Q: What does vdW-DF-cx give for lautite (CuAsS) (+2.25% biaxial strain in the (001) plane, other dimensions held)?
A: The theoretical band-gap energy is 0.00 eV.

Task: estimate the PBE result for Al$_2$O$_3$ (space group R$\bar{3}$, rhombohedral).
Answer: structural energy difference relative to the R$\bar{3}$c form 64.23 meV atom⁻¹

Task: estimate the PBE result for LiAsSe$_2$ (space group P4/mmm, tetragonal) (remark: doubtful).
Answer: DOS near E$_F$ (about ±0.2 eV) 0.191 states/eV per atom and average Fermi velocity 3.739 10⁵ m/s

Task: estimate the PW91 result for MnCoNi2 (space group Pmmm) (+0.5% uniaxial strain along [001]).
Answer: theoretical band-gap energy 0.00 eV

Task: estimate the MACE-MPA-0 (machine-learned potential) result for CoCu$_2$Al$_2$ (space group Imm2, orthorhombic).
Answer: lowest ω$_{opt}$(Γ) (< 0 if imaginary) 109.7 cm^-1

Q: What does PBE give for rutile VO$_2$ (space group P4$_2$/mnm, tetragonal)?
A: The mean atomic volume is 9.9 Å^3/atom.
In the lab, it shows a volume of 9.77 Å³/atom (diffraction).

Q: What does PBEsol give for SbAs (space group P2$_1$/m, monoclinic)?
A: The mean atomic volume is 26.1 Å^3/atom.
As measured, SbAs (R-3m) has a volume of 25.35 Å³/atom (diffraction).

Task: estimate the PBE result for HfCu$_2$Al (space group P4mm, tetragonal).
Answer: ρ$_{calc}$ 9.086 g/cm^3, average nearest-neighbor distance ⟨d$_{NN}$⟩ 2.614 Å, unit-cell parameter a 3.074 Å, lattice constant c 6.434 Å and average of the 14 shortest interatomic distances from the Hf site 2.976 Å

Task: estimate the PBEsol+D3(BJ) result for AgCu$_{11}$Al$_4$ (space group P$\bar{4}$m2, tetragonal) (at 9 GPa).
Answer: DOS near E$_F$ (about ±0.4 eV) 0.290 states/eV per atom

Task: estimate the rev-vdW-DF2 result for Li$_2$Au (space group R3m, rhombohedral).
Answer: mean atomic volume 16.9 Å^3/atom

Q: What does r2SCAN give for CuPt-ordered In$_{0.5}$Ga$_{0.5}$As (space group R3m, rhombohedral) (+2% biaxial strain in the (0001) plane)?
A: The theoretical band-gap energy is 0.21 eV.
In experiments on In0.5Ga0.5As (alloy), the band gap is 0.8 eV (polycrystal, 100 K, direct, n = 5e16 to 2.5e18 cm-3, photoconductivity).

Q: What does PBE+D3(BJ) give for NiPS$_3$ (space group C2/m, monoclinic) (+1% biaxial strain in the (001) plane)?
A: The maximum site-projected spin moment is 1.090 μ_B, the E$_{strain}$ is 1.876 meV atom⁻¹ and the average in-plane stress (tensile positive) is 1.803 GPa.
As measured, unstrained NiPS3 (C2/m) has an ordered moment of 1.05 μB (for Ni, by neutron diffraction).

Task: estimate the r2SCAN result for Hf$_2$VTiO$_8$ (space group C222, orthorhombic).
Answer: magnetization M 0.08 μ_B/atom

Q: What does r2SCAN give for InAu$_3$O$_2$ (space group Pmma, orthorhombic)?
A: The ρ$_{calc}$ is 10.59 g/cm^3 and the average nearest-neighbor distance ⟨d$_{NN}$⟩ is 2.095 Å.

Task: estimate the PBE result for GeCO$_4$ (space group P2, monoclinic).
Answer: theoretical band-gap energy 3.88 eV

Task: estimate the PBEsol result for NaH (space group Fm$\bar{3}$m, cubic) (+2.4% uniaxial strain along [001], other dimensions held).
Answer: lowest ω$_{opt}$(Γ) (< 0 if imaginary) 447.2 cm^-1, average high-frequency dielectric constant 3.241, direction-averaged n(0) 1.800 and n$_e$ − n$_o$ 0.014
In experiments on unstrained NaH (Fm-3m), the refractive index is 1.47 (at 589 nm, 298 K).

Task: estimate the PBE result for TaSnS$_2$ (space group P6$_3$/mmc, hexagonal).
Answer: DOS near E$_F$ (about ±0.2 eV) 0.353 states/eV per atom

Q: What does PBEsol give for MgPb$_3$ (space group Pm$\bar{3}$m, cubic)?
A: The lowest ω$_{opt}$(Γ) (< 0 if imaginary) is 40.47 cm^-1.

Task: estimate the PBEsol result for ordered In$_{0.2}$Ga$_{0.4}$Al$_{0.4}$As (space group I$\bar{4}$m2, tetragonal) (+3% biaxial strain in the (001) plane).
Answer: mean atomic volume 24.5 Å^3/atom

Task: estimate the PBE result for SiO$_2$ (space group I4$_1$/amd, tetragonal).
Answer: mean atomic volume 8.8 Å^3/atom
Experimentally, SiO2 (P3121) has a volume of 12.62 Å³/atom (diffraction).

Task: estimate the HSE06 result for Ba$_2$RuTaO$_6$ (space group P4/mmm, tetragonal) (+2% biaxial strain in the (001) plane).
Answer: maximum site-projected spin moment 0.783 μ_B

Q: What does PBE give for Ni$_2$RuCuAl$_2$ (space group P$\bar{4}$m2, tetragonal)?
A: The DOS near E$_F$ (about ±0.2 eV) is 0.905 states/eV per atom.

Task: estimate the PBEsol result for ScInN2 (space group C2/m) (-2.25% biaxial strain in the (001) plane, other dimensions held) (remark: without LO-TO splitting).
Answer: maximum zone-center phonon frequency (no LO-TO splitting) 620 cm^-1

Task: estimate the LDA result for a 2D form of ordered AlTe$_{0.25}$Se$_{0.5}$S$_{0.25}$ (remark: without LO-TO splitting).
Answer: maximum zone-center phonon frequency (no LO-TO splitting) 462 cm^-1

Q: What does MACE-MPA-0 (machine-learned potential) give for CuSiO$_3$ (space group R32, rhombohedral)?
A: The formation enthalpy is -1.77 eV atom⁻¹.

Task: estimate the r2SCAN+SOC result for Lu$_3$Sc$_5$S (space group P$\bar{6}$2m, hexagonal) (remark: doubtful: it includes the strain energy of another functional's geometry).
Answer: formation enthalpy -0.45 eV atom⁻¹

Q: What does r2SCAN give for NaCuH$_2$Se$_2$ (space group Pccm, orthorhombic) (remark: doubtful: it relaxed to a cell whose proportions differ from the given one's by over 8%)?
A: The mean atomic volume is 18.8 Å^3/atom.

Q: What does PBEsol give for ordered Sc$_{0.8}$In$_{0.2}$N (space group R$\bar{3}$m, rhombohedral) (+2% biaxial strain in the (0001) plane)?
A: The mean atomic volume is 11.8 Å^3/atom.

Task: estimate the LDA result for MoCrO$_5$S (space group Pm, monoclinic) (-1.5% biaxial strain in the (001) plane, other dimensions held) (remark: doubtful: it relaxed to a cell whose proportions differ from the given one's by over 8%).
Answer: E$_{strain}$ 3.544 meV atom⁻¹ and average in-plane stress (tensile positive) -2.564 GPa

Q: What does PBE give for chalcopyrite CuInSe2 (space group I-42d) (-3% uniaxial strain along [001])?
A: The lowest ω$_{opt}$(Γ) (< 0 if imaginary) is 55.20 cm^-1.

Q: What does MACE-MPA-0 (machine-learned potential) give for ordered ScGa$_{0.5}$Al$_{0.5}$O$_3$ (space group R3, rhombohedral) (remark: without LO-TO splitting)?
A: The maximum zone-center phonon frequency (no LO-TO splitting) is 652 cm^-1.

Task: estimate the PET-OMat-S (machine-learned potential) result for Zn5Se2Te3 (space group R3m).
Answer: elastic stiffness c44 19.36 GPa